Task: estimate the DFT (LDA) result for hexagonal Li$_3$P [P6$_3$/mmc, No. 194] (-1% (11$\bar{2}$0) biaxial strain).
Answer: orientationally averaged effective hole mass (harmonic average) 0.639 m₀

Q: What does DFT-PBEsol give for 2H-GaAgO$_2$ [P6$_3$/mmc, No. 194] (remark: doubtful)?
A: The orientationally averaged effective hole mass (harmonic average) is 1.389 m₀.

Task: estimate the PBE0 result for LiI [P63mc].
Answer: calculated lowest direct bandgap 6.155 eV
Experimentally, LiI (P63mc) has an optical gap of 6.12 eV (film, exciton spectrum).

Q: What does DFT-PBEsol give for Au [Fm-3m]?
A: The Poisson's ratio ν$_H$ in the Hill approximation is 0.434, the polycrystalline longitudinal elastic wave velocity v$_l$ is 3.284 km/s, the speed of sound (shear waves, polycrystal) is 1.123 km/s and the θ$_D$ from the mean sound velocity is 147.9 K.
In the lab, Au (Fm-3m) shows a Poisson's ratio of 0.42 (hard drawn), a longitudinal speed of sound of 3.24 km/s (approximate), a transverse speed of sound of 1200 m/s (293 K, hard drawn) and a Debye temperature of 162 K (calorimetric, limit T to 0 K).

Task: estimate the PW91 result for TaZrB$_2$ [P4/mmm, No. 123].
Answer: mean atomic volume 13.2 Å³/atom

Task: estimate the DFT-r2SCAN result for Ga$_2$Li [Fm$\bar{3}$m, No. 225] (lattice parameters set to AuGa$_2$ values).
Answer: electronic DOS in a window of about ±0.2 eV centered on the Fermi energy 0.386 states/eV per atom, mean Fermi velocity ⟨v$_F$⟩ 11.99 10⁵ m/s, C11 24.86 GPa, C12 24.63 GPa, C44 -3.24 GPa and direction-averaged Drude plasma frequency 9.102 eV

Q: What does PET-OMat-S (machine-learned potential) give for cristobalite-type BPO$_4$ (at a pressure of 3 GPa)?
A: The mean atomic volume is 10.5 Å³/atom.
As measured, BPO4 (I-4) at ambient pressure has a volume of 10.38 Å³/atom (diffraction).

Task: estimate the DFT-PBEsol result for hexagonal La$_2$O$_2$S [P$\bar{3}$m1, No. 164] (at a pressure of 8 GPa).
Answer: a 3.942 angstrom, c 6.706 angstrom, calculated density 6.289 g/cm³, ⟨d$_{NN}$⟩ 2.475 angstrom, min. La–1NN distance 2.360 angstrom and maximum first-shell La–neighbour separation r$_{max}$ 2.376 angstrom
In experiments on La2O2S (hexagonal, P-3m1) at ambient pressure, a = 4.051, c = 6.943 Å and the density is 5.81 g/cm³.